Computed values

Hf$_4$CS$_5$ (C2/m, #12)
functional: r²SCAN
Fermi-level density of states: 0.30 per eV per atom

Ir$_3$Mn (I4/mmm, #139), 193Ir Mössbauer spectrum
functional: r²SCAN
mean isomer shift δ with respect to metallic iridium: 0.42 mm/s

Ag$_3$Pd$_4$Te (I4/mmm, #139)
functional: r²SCAN
remark: elastically unstable
crystallographic density D$_x$: 10.9 g/cc

MgInB$_2$O$_6$ (R$\bar{3}$, #148)
functional: r²SCAN
calculated band gap: 0.0 eV

Co3Pt (I4/mmm)
functional: r²SCAN
unscreened free-electron (Drude) plasma energy: 6.48 eV
smallest eigenvalue of the unscreened plasma frequency tensor: 6.40 eV
plasmonic quality factor −ε$_1$/ε$_2$ at 633 nm: 0.39
percentage of solar radiation absorbed by an opaque slab: 30 %
VLT (10 nm film): 19 %
width of the energy range where the principal components of Re ε differ in sign: 0.00 eV

SmCoO3 (Pnma)
functional: HSE06
remark: 4f levels left out
calculated band gap: 3.0 eV

KLaMnWO6 (P21)
functional: r²SCAN+U
magnitude of the Mn spin magnetic moment with spin-orbit coupling: 4.18 Bohr magnetons

barium molybdate (BaMoO$_4$) (I4$_1$/amd, #141)
functional: r²SCAN
∂E$_g$/∂p: -6.8 meV/GPa
calculated ∂E$_g$/∂(ln V): 0.37 eV
calculated hydrostatic deformation potential of the lowest direct gap (dE/d ln V): -0.19 eV
bulk modulus: 55.1 GPa
experiment: BaMoO4 (scheelite, I41/a): bulk modulus 56 GPa (high-pressure synchrotron powder X-ray diffraction)

Sr$_2$BaSi$_3$O$_9$ (P$\bar{1}$, #2)
functional: r²SCAN
∂E$_g$/∂p: 77.9 meV/GPa
calculated ∂E$_g$/∂(ln V): -5.78 eV
calculated hydrostatic deformation potential of the lowest direct gap (dE/d ln V): -5.78 eV
bulk modulus: 74.2 GPa

La$_3$OS$_3$ (Pnma, #62)
functional: r²SCAN shifted to the HSE06 gap
refractive index n (λ → ∞): 4.20
optical permittivity ε$_{opt}$: 17.6
optical constant n at 589 nm: 1.94
birefringence in the long-wavelength limit: 0.584
birefringence (λ = 589 nm): 0.294
photon energy hν at the 1 per micron onset of direct absorption: 0.42 eV

MoW$_3$ (Immm, #71)
functional: r²SCAN
average Bader volume of W: 16.2 Å³
average Bader volume of Mo: 14.8 Å³

cristobalite-like germanium diselenide (I$\bar{4}$2d, #122)
functional: r²SCAN+rVV10
DOS effective mass m$_d$* of the conduction band: 1.0 m_0
conduction band effective density of states N$_c$ at room temperature: 2.5e+19 per cm³
energy separation to the next conduction band: 0.00 eV
valence-band hole effective mass: 0.72 m_0
hole DOS mass m$_{dh}$: 0.71 m_0
hole effective density of states (Nv) at room temperature: 1.5e+19 per cm³

NbTa$_3$Mg$_4$N$_8$ (R$\bar{3}$m, #166)
functional: r²SCAN
calculated band gap: 0.0 eV

C$_3$H$_8$NO$_5$P (P2$_1$/c, #14)
functional: r²SCAN+rVV10 shifted to the HSE06 gap
photon energy hν at the 1 per micron onset of direct absorption: 7.23 eV
calculated onset–gap separation (E$_{onset}$ − E$_{gap}$): 0.11 eV
photon energy hν at the 10 per micron onset of direct absorption: 8.12 eV
direct absorption coefficient at 589 nm: 0.00 per μm
η$_{max}$ of an ideal 0.5 μm thick solar cell (direct transitions only): 0.0 %

OsK$_2$CsO$_4$ (I$\bar{4}$m2, #119)
functional: HSE06
calculated band gap: 1.8 eV

MgRu5Si4 (P4/mmm)
functional: r²SCAN
average Bader volume of Mg: 5.1 Å³
average Bader volume of Ru: 17.1 Å³
average Bader volume of Si: 9.5 Å³